Calculated properties

[PBEsol] alpha-Cs3Sb2Cl9 (space group P-3m1) (remark: without LO-TO splitting): maximum zone-center phonon frequency (no LO-TO splitting) = 296 cm⁻¹ [measured: Cs3Sb2Cl9 (orthorhombic beta phase, Pnma): highest zone-centre phonon = 315 cm⁻¹ (single crystal, 300 K, Raman spectroscopy)]
[HSE06] Zn5Se4Te (space group I-4m2), +1% biaxial strain in the (100) plane: min. optical phonon freq. at Γ (imag. as negative) = 48.30 cm⁻¹
[LDA+SOC] Sr2PtH4 (space group I4/mmm): shear modulus (VRH average) = 29.20 GPa, Young's modulus (Voigt–Reuss–Hill average) = 74.09 GPa, C11 = 96.63 GPa, C12 = 32.57 GPa, C13 = 31.56 GPa
[r2SCAN] RhPtNi2Ge2 (space group P4mm): formation energy from the elements = -0.41 eV/atom
[rVV10] NbMoSSe3 (space group P3m1): formation energy from the elements = -0.76 eV/atom
[r2SCAN+rVV10] GeS (space group P3m1) (remark: doubtful: it relaxed to a cell whose proportions differ from the given one's by over 8%): min. optical phonon freq. at Γ (imag. as negative) = 246.1 cm⁻¹
[r2SCAN] Sc2ZrPdPt2 (space group C2/c), +2% biaxial strain in the (001) plane: V/N = 19.2 Å3/atom
[r2SCAN] MgWS4 (space group P2/c): V/N = 20.5 Å3/atom